MgHgZn3S5 [R3m]
functional: SevenNet-l3i5+D3(BJ) (machine-learned potential)
remark: without LO-TO splitting
highest zone-center phonon: 381 cm⁻¹

Ca2In3As3 [P4mm]
functional: SevenNet-l3i5 (machine-learned potential)
remark: without LO-TO splitting
highest zone-center phonon: 191 cm⁻¹

TaTiAl2 [I4/mmm]
functional: PET-OMAD-S (machine-learned potential)
remark: without LO-TO splitting
highest zone-center phonon: 317 cm⁻¹

Na2MgZnAs2 [P-4m2], +2% biaxial strain in the (001) plane
functional: PBEsol
remark: without LO-TO splitting
highest zone-center phonon: 296 cm⁻¹

SnSi2Ge3 [P3m1]
functional: LDA
remark: without LO-TO splitting
highest zone-center phonon: 394 cm⁻¹

Ba10InAl10Sb [Pmm2]
functional: MACE-MPA-0 (machine-learned potential)
remark: without LO-TO splitting
highest zone-center phonon: 261 cm⁻¹

AgCuSn2 [P3m1]
functional: PBEsol
remark: without LO-TO splitting
highest zone-center phonon: 188 cm⁻¹

ScTeCl, freestanding sheet, uniaxial ΔL/L_0 = +2.4% along the in-plane direction orthogonal to a shortest lattice vector
functional: r2SCAN
remark: without LO-TO splitting
highest zone-center phonon: 451 cm⁻¹

NbFe2Al [Fm-3m], on the lattice of VFe2Al
functional: SevenNet-0 (machine-learned potential)
remark: without LO-TO splitting
highest zone-center phonon: 412 cm⁻¹

wurtzite GaAs [P63mc], -2.4% uniaxial strain along [1-100], other dimensions held
functional: GFN1-xTB (tight binding)
remark: without LO-TO splitting
highest zone-center phonon: 230 cm⁻¹
observed: GaAs (P63mc): highest zone-centre phonon = 267 cm⁻¹ (nanostructure, Raman scattering at room temperature)

MgZn2S3 [P3m1]
functional: PET-OMAD-S+D3(BJ) (machine-learned potential)
remark: without LO-TO splitting
highest zone-center phonon: 394 cm⁻¹

Ta2Nb3N5 [Cm]
functional: PET-MAD-S 1.6 (machine-learned potential)
remark: without LO-TO splitting
highest zone-center phonon: 711 cm⁻¹

Sc4YN5 [R-3m]
functional: PET-OMAD-S (machine-learned potential)
remark: without LO-TO splitting
highest zone-center phonon: 644 cm⁻¹

TiZrCN [P4/mmm]
functional: LDA
remark: without LO-TO splitting
highest zone-center phonon: 625 cm⁻¹

Ta2VP3 [P-6]
functional: vdW-DF-cx
remark: without LO-TO splitting
highest zone-center phonon: 424 cm⁻¹

HgCd2SeTe2 [Imm2]
functional: PET-MAD-S 1.6+D3(BJ) (machine-learned potential)
remark: without LO-TO splitting
highest zone-center phonon: 169 cm⁻¹

hexagonal-diamond germanium [P6_3/mmc], +1% [11-20] uniaxial strain
functional: LDA
remark: without LO-TO splitting
highest zone-center phonon: 296 cm⁻¹
observed: unstrained Ge (4-layer polytype, P63/mmc): highest zone-centre phonon = 299 cm⁻¹ (powder, Raman)

indium monotelluride [R3m]
functional: r²SCAN+rVV10
remark: without LO-TO splitting
highest zone-center phonon: 206 cm⁻¹

CuAl [P-6m2]
functional: PET-OMAD-S (machine-learned potential)
remark: without LO-TO splitting
highest zone-center phonon: 305 cm⁻¹

MgCdTe2 [P4/mmm]
functional: PET-OMAD-S (machine-learned potential)
remark: without LO-TO splitting
highest zone-center phonon: 162 cm⁻¹

CaH2O2, freestanding sheet
functional: PET-OMat-S (machine-learned potential)
remark: without LO-TO splitting
highest zone-center phonon: 3801 cm⁻¹

Au2CuIn [P4/mmm]
functional: PBE
remark: without LO-TO splitting
highest zone-center phonon: 147 cm⁻¹

YScAl2O6 [P-3m1], keeping the YLuAl2O6 lattice
functional: r2SCAN
remark: without LO-TO splitting
highest zone-center phonon: 821 cm⁻¹

niobium phosphide [P-6m2], (10-10) in-plane biaxial strain of -2.25%
functional: PBEsol
remark: without LO-TO splitting
highest zone-center phonon: 393 cm⁻¹
observed: unstrained NbP (I41md): highest zone-centre phonon = 391 cm⁻¹ (single crystal, Raman at room temperature)